Computed values

* orthorhombic K4TlF5 (space group Immm, orthorhombic): HSE06 theoretical lowest direct bandgap 4.69 eV, crystal density 3.77 g/cm³, signed distance to the hull of all other phases (positive above) 13 meV per atom
* monoclinic Co3FeO4(OH)4 (space group Cm, monoclinic): r2SCAN theoretical lowest direct bandgap 1.36 eV
* tetragonal BaPdCl4 (space group I4/mcm, tetragonal): HSE06 theoretical lowest direct bandgap 2.76 eV
* orthorhombic K2FeF5 (space group Pnma, orthorhombic): r2SCAN+U theoretical lowest direct bandgap 3.93 eV
* monoclinic Tm3NbO7 (space group Cm, monoclinic): PBE (remark: 4f levels left out) theoretical lowest direct bandgap 2.83 eV
* orthorhombic CuFeO(AsO4) (space group Pnnm, orthorhombic): r2SCAN theoretical lowest direct bandgap 1.52 eV
* orthorhombic SiTeS (space group I212121, orthorhombic): B3LYP theoretical lowest direct bandgap 2.54 eV, crystal density 3.36 g/cm³
* cotunnite-type CaCl2 (space group Pnma): vdW-DF-cx theoretical lowest direct bandgap 5.07 eV; vs measured: CaCl2 (Pnnm): band gap = 10.5 eV (single crystal, XPS and quantum yield)
* AgBi(CO3)2 (space group R-3): r2SCAN+rVV10 theoretical lowest direct bandgap 3.32 eV
* monoclinic LuCuS2 (space group P2/m, monoclinic): HSE06 theoretical lowest direct bandgap 2.54 eV
* monoclinic Rb2ZrSe3 (space group C2/c, monoclinic): HSEsol theoretical lowest direct bandgap 2.07 eV, crystal density 4.08 g/cm³, signed distance to the hull of all other phases (positive above) -50 meV per atom
* orthorhombic KAuS (space group Cmcm, orthorhombic): HSE06+D3 theoretical lowest direct bandgap 3.24 eV, crystal density 5.86 g/cm³
* rhombohedral CsCrSe2 (space group R-3m, rhombohedral): r2SCAN+rVV10 theoretical lowest direct bandgap 1.74 eV
* monoclinic RbAlSe2 (space group C2/c, monoclinic): HSE06 theoretical lowest direct bandgap 3.71 eV
* monoclinic Ba3Ge2O7 (space group C2, monoclinic): HSE06 theoretical lowest direct bandgap 5.65 eV, crystal density 5.45 g/cm³, signed distance to the hull of all other phases (positive above) 54 meV per atom
* orthorhombic potassium tin tribromide (KSnBr3) (space group Pnma, orthorhombic): HSEsol theoretical lowest direct bandgap 3.38 eV, theoretical SOC-corrected band gap 3.29 eV, crystal density 4.16 g/cm³, signed distance to the hull of all other phases (positive above) 6 meV per atom
* double perovskite Ca2LuTaO6: r2SCANh theoretical lowest direct bandgap 5.41 eV, theoretical SOC-corrected band gap 5.30 eV, crystal density 6.94 g/cm³, signed distance to the hull of all other phases (positive above) -12 meV per atom
* orthorhombic tricesium arsenide (Cs3As) (space group Cmcm, orthorhombic): HSE06 theoretical lowest direct bandgap 1.27 eV
* orthorhombic phosphorus(III) fluoride (PF3) (space group Pnma, orthorhombic): r2SCAN+D4 theoretical lowest direct bandgap 6.19 eV
* rhombohedral CsBaF3 (space group R3c, rhombohedral): HSE06 theoretical lowest direct bandgap 7.71 eV
* SnGeTe2 (space group R3m): r2SCAN+rVV10 theoretical lowest direct bandgap 0.60 eV
* rhombohedral calcium manganese oxide (CaMnO3) (space group R-3c, rhombohedral): HSE06 theoretical lowest direct bandgap 2.57 eV; vs measured: CaMnO3 (Pnma): band gap = 1.55 eV (onset of optical conductivity)
* cubic Ba3SbBr3 (space group Pm-3m, cubic): HSE06 theoretical lowest direct bandgap 1.55 eV
* Sr3UO6 (space group P21/c): r2SCAN+rVV10 theoretical lowest direct bandgap 2.51 eV